First-principles data

tetragonal CaCdO$_2$ (space group P4/mmm, tetragonal), SL with (m, n) = (1, 1) by AM05 → calculated band-gap energy 0.4 eV [lab value: Cd0.5Ca0.5O (alloy, Fm-3m): optical gap = 2.83 eV]